- MoS2, two-dimensional crystal: GGA-PBE electron affinity χ 4.25 eV
- CoSbS (space group P213), -0.5% uniaxial strain along [001]: LDA (remark: doubtful) directional harmonic mean hole mass ⟨1/m_h*⟩⁻¹ 0.541 m_e
- tetragonal CoRu3AgCd3 (space group #99): WC (remark: doubtful: it includes the strain energy of another functional's geometry) formation energy per atom 0.35 eV atom⁻¹
- rhombohedral ordered IrGe0.25Si0.75 (space group #146): LDA (remark: doubtful) density of states within about 0.2 eV of the Fermi energy 0.105 states/eV per atom
- tetragonal SrMg2N2 (space group #99), -1% uniaxial strain along [100]: B3LYP theoretical direct band gap 2.884 eV
- trigonal InBAl2P4 (space group #156): GGA-PBEsol formation energy per atom -0.18 eV atom⁻¹
- orthorhombic ScPb2TaO6 (space group #25), -2% uniaxial strain along [001]: LDA theoretical direct band gap 2.716 eV
- rhombohedral BiAlO3: r²SCAN cell parameter a 5.369 Å, c-axis length 13.33 Å, crystal density 8.503 g/cm³, avg. NN distance r_NN 1.961 Å [experimental value: a = 5.375, c = 13.393 Å (trigonal), density 8.201 g/cm³ (perovskite, from unit-cell volume)]
- orthorhombic Zr2Ni2ZnGe (space group #38), -2% uniaxial strain along [010]: GGA-PBE volume per atom 15.3 Å3/atom
- HgSbTe2 (space group P-6m2): SevenNet-0 (machine-learned potential) bulk elastic modulus 31 GPa
- spinel CuCo2Se4 (space group #227): SevenNet-l3i5 (machine-learned potential) formation energy per atom -0.33 eV atom⁻¹
- tetragonal LaGa6 (space group #125): GGA-PBE density of states within about 0.4 eV of the Fermi energy 0.222 states/eV per atom
- NbMoS4, sheet: GGA-PBEsol formation energy per atom -1.04 eV atom⁻¹
- Na2TaNbN4 (space group C2/m): PET-OMat-S (machine-learned potential) lowest ω_opt(Γ) (< 0 if imaginary) -192.8 cm^-1
- Ti4NbN5 (space group R-3m): r²SCAN crystal density 6.024 g/cm³, avg. NN distance r_NN 2.124 Å, cell parameter a 3.013 Å, c-axis length 37.27 Å, avg. NN distance at the Ti site (6 neighbors) 2.121 Å
- beta′-AgZn (space group #221): PBE+D3 density of states within about 0.2 eV of the Fermi energy 0.246 states/eV per atom, ⟨v_F⟩ 14.05 10⁵ m/s, elastic modulus C11 82.07 GPa, elastic modulus C12 87.44 GPa, elastic modulus C44 50.29 GPa [experimental value: C11 101.9 GPa (ultrasonic pulse-echo data of Matsuo 1980), C44 54.8 GPa (ultrasonic pulse-echo data of Matsuo 1980)]
- wurtzite CdSe (space group P63mc), +1.6% biaxial strain in the (11-20) plane, other dimensions held: GGA-PBEsol lowest ω_opt(Γ) (< 0 if imaginary) 34.52 cm^-1
- monoclinic ordered In0.5Ga0.25Al0.25N (space group #8): PET-MAD-S 1.6 (machine-learned potential) lowest ω_opt(Γ) (< 0 if imaginary) 108.7 cm^-1
- MoNi3 (space group Pmmn): GGA-PBEsol formation energy per atom -0.12 eV atom⁻¹
- trigonal B6As5N (space group #157): GFN1-xTB (tight binding) bulk elastic modulus 181 GPa
- tetragonal ordered CsSn0.5Ge0.5Cl3 (space group #83): MACE-MPA-0 (machine-learned potential) formation energy per atom -1.50 eV atom⁻¹
- rhombohedral PtCu2Al2 (space group #160): PET-OMat-S (machine-learned potential) volume per atom 14.0 Å3/atom
- tetragonal GaZn (space group #123), on the lattice of AgZn: r²SCAN lowest ω_opt(Γ) (< 0 if imaginary) 136.6 cm^-1
- tetragonal BaSrPtO4 (space group #107): MACE-MPA-0 (machine-learned potential) formation energy per atom -1.95 eV atom⁻¹